We ran HSEsol+SOC on HfZrMo3Cr (R3m) and found that its volume is 17 Å³ per atom.
We ran SCAN+rVV10 on cubic LiMgHgAs (F-43m) and found that its volume is 19 Å³ per atom.
Measurements on unstrained WP (Pnma) find a volume of 14.39 Å³/atom (diffraction). When MnP-type WP (Pnma) (-2% biaxial strain in the (010) plane) is calculated with r2SCAN-L, the volume is 14 Å³ per atom.
We ran MACE-MPA-0 (machine-learned potential) on tetragonal TaZnGaMg (I-4m2) and found that its volume is 17 Å³ per atom.
We ran HISS+SOC on cubic Ba2Sb (Fm-3m) and found that its volume is 46 Å³ per atom.
We ran rev-vdW-DF2 on tetragonal Na2AgAsS4 (I-4) and found that its volume is 23 Å³ per atom.
We ran WC on tetragonal NbRu2RhAl2 (P4mm) and found that its volume is 14 Å³ per atom.
We ran DFT-PBEsol on orthorhombic Ti3Pt3GeSi2 (Imm2) and found that its volume is 17 Å³ per atom.
When cubic Fr2AgInCl6 (Fm-3m) is calculated with DFT-PBEsol, the volume is 28 Å³ per atom.
When Sc2Zr2CoNiZn2 (I4mm) is calculated with MS-B86bl, the volume is 17 Å³ per atom.
When tetragonal Ag8Ga (I4/mmm) is calculated with DFT (r2SCAN), the volume is 17 Å³ per atom.
We ran HISS on monoclinic Ag2CdSiSeTe3 (Cm) (ε_biax = -3.6% in the (100) plane) and found that its volume is 29 Å³ per atom.
We ran DFT-PBEsol on rhombohedral ScGaAl2O6 (R3m) and found that its volume is 10 Å³ per atom.
We ran DFT (r2SCAN) on tetragonal ordered CdSe0.25Te0.75 (P-4m2) and found that its volume is 34 Å³ per atom.
When orthorhombic Na4AgI5 (Immm) is calculated with PET-MAD-S 1.6 (machine-learned potential), the volume is 32 Å³ per atom.
When Hf4CN3 (I4/mmm) is calculated with DFT (r2SCAN), the volume is 12 Å³ per atom.